## Co2S3O8 (space group C2/c)
PBE+U results
net spin moment: 0.00 Bohr magnetons per atom

## Ti₂CoMnO₆ (space group R3, rhombohedral)
GGA-PBE results
remark: not the ground state
net spin moment: 0.73 Bohr magnetons per atom

## LaRu3Sn2 (space group P6/mmm)
r²SCAN+rVV10 results
net spin moment: 0.26 Bohr magnetons per atom

## Cs6Cr2O7 (space group P21/c)
PBE+U results
net spin moment: 0.00 Bohr magnetons per atom

## ZnMnS₂ (space group Cm, monoclinic), (010) plane strained biaxially by +1%
r²SCAN results
net spin moment: 0.00 Bohr magnetons per atom

## TaTiO₄ (space group P4̄m2, tetragonal)
GGA-PBE results
net spin moment: 0.15 Bohr magnetons per atom

## Sn2TiNbO6 (space group P4/mmm)
GGA-PBE results
net spin moment: 0.01 Bohr magnetons per atom

## FeSb₂ (space group I4/mcm, tetragonal), +1% uniaxial deformation along [001]
optB86b-vdW results
net spin moment: 0.00 Bohr magnetons per atom

## MnB4 (space group Immm), spins alternating (001) planes
GGA-PBE results
net spin moment: 0.00 Bohr magnetons per atom

## Cr₂SrSiO₆ (space group Cc, monoclinic)
r²SCAN results
net spin moment: 0.60 Bohr magnetons per atom

## Fe4Co2PtNi (space group C2/m), +1% biaxial strain in the (001) plane
GGA-PBE results
net spin moment: 1.85 Bohr magnetons per atom

## Pt₅CoFe₄ (space group P4/mmm, tetragonal)
GGA-PBEsol results
net spin moment: 1.51 Bohr magnetons per atom

## CuCo (space group P6̄m2, hexagonal)
r²SCAN results
net spin moment: 0.89 Bohr magnetons per atom

## ZnCu₃NiCo₃ (space group P6̄m2, hexagonal), pressurized to 4 GPa
PW91 results
net spin moment: 0.60 Bohr magnetons per atom

## ilmenite-type MnGeO3 (space group R-3), at 5 GPa
LAK results
net spin moment: 0.00 Bohr magnetons per atom

## RuFe (space group R3̄m, rhombohedral)
GGA-PBEsol results
remark: not the ground state
net spin moment: 0.78 Bohr magnetons per atom

## CrVLu₂O₆ (space group P4/mmm, tetragonal), lattice fixed to that of Pr₂VCrO₆
TPSS results
net spin moment: 0.49 Bohr magnetons per atom

## Ag₂RhMn (space group Fm3̄m, cubic), pressurized to 3 GPa
LDA results
net spin moment: 1.14 Bohr magnetons per atom

## EuAl2B2O7 (space group R-3c)
PBE+U results
net spin moment: 0.58 Bohr magnetons per atom

## WVO₅ (space group Amm2, orthorhombic), lattice fixed to that of IrWO₅
GGA-PBEsol results
net spin moment: 0.12 Bohr magnetons per atom

## BiCo₂AgO₄ (space group P4/nmm, tetragonal)
PBE+U results
net spin moment: 0.00 Bohr magnetons per atom

## SmRuSi (space group P4/nmm), +0.8% biaxial strain in the (001) plane
GGA-PBEsol results
net spin moment: 2.02 Bohr magnetons per atom
measured: unstrained SmRuSi (P4/nmm): saturation moment per atom = 0.05 μB (magnetization)

## Cr3NbO7 (space group P-1)
r²SCAN results
net spin moment: 0.82 Bohr magnetons per atom

## CdI2-type FeBr2 (space group P-3m1)
HSEsol results
net spin moment: 1.33 Bohr magnetons per atom
measured: saturation moment per atom = 1.416 μB (in a saturating field, 4.2 K, magnetization above the metamagnetic transition at 3.15 T)

## CsCl-type CuTi
LDA results
net spin moment: 0.23 Bohr magnetons per atom

## TaFeBa₂O₆ (space group P4/mmm, tetragonal), +1.2% uniaxial deformation along [100]
GGA-PBE results
remark: not the ground state
net spin moment: 0.43 Bohr magnetons per atom

## FeMnSi₄ (space group I422, tetragonal)
GGA-PBEsol results
net spin moment: 0.30 Bohr magnetons per atom

## Fe₂W₃C (space group P4₁32, cubic)
GGA-PBE results
net spin moment: 0.66 Bohr magnetons per atom

## CoFe₆ (space group C2/m, monoclinic)
GGA-PBE results
net spin moment: 2.32 Bohr magnetons per atom

## AuFeOTe (space group Cmme), -1.5% biaxial strain in the (001) plane
GGA-PBE results
net spin moment: 0.00 Bohr magnetons per atom

## Ni₂FeO₃ (space group P3̄m1, trigonal), ε_biax = +1.6% in the (101̄0) plane, all other strains zero
r²SCAN+rVV10 results
remark: not the ground state
net spin moment: 1.33 Bohr magnetons per atom

## VBaN₂O₈ (space group C2/m, monoclinic)
r²SCAN results
net spin moment: 0.08 Bohr magnetons per atom